Computed values

P substituting for S (site 2 of 3) in W2S3Se in P1 (1 in 18) was studied in SevenNet-l3i5 (machine-learned potential) (remark: doubtful: it includes the strain energy of another functional's geometry), where its energy of substitution equals 0.92 eV.

A neutral Al interstitial (Al_i) in Al7P2As3Sb2 in #160 (56-atom simulation cell) was studied in r2SCAN+D3(BJ) (remark: doubtful), where its total magnetization of the cell equals 0.333 μB and its largest local magnetic moment (spin contribution) equals 0.071 μB.

Within HISS, the (010) face of FeSbSe in #14 (12.1 Å thick film) is found to have a calculated Eg (direct) of 1.390 eV.

Within hybrid DFT (HSE06), Al4NP2As in #25 is found to have a calculated band gap of 1.54 eV.

Within hybrid DFT (HSE06), the Ca-Au-In compound CaAuIn2 in #63 is found to have a calculated band gap of 0.00 eV. Measurements on it find a band gap of 0 eV (metallic, no gap).

The (110) face of zirconium rhodium nitride (Zr3RhN) in #63 (6.2 Å thick film) was studied in DFT (r2SCAN), where its surface energy σ equals 2.02 J/m2.

Within rev-vdW-DF2, a neutral Pt vacancy (V_Pt) (10-fold site) in yttrium platinum arsenide (YPt5As) in #123 (supercell size: 28 atoms, reference: pure elements) (remark: doubtful: it includes the strain energy of another functional's geometry) is found to have a formation enthalpy of 1.13 eV.

Within DFT (r2SCAN), the (101) face of palladium selenide (PdSe) in #131 (9.5 Å thick film) is found to have a VBM depth below vacuum of 5.35 eV.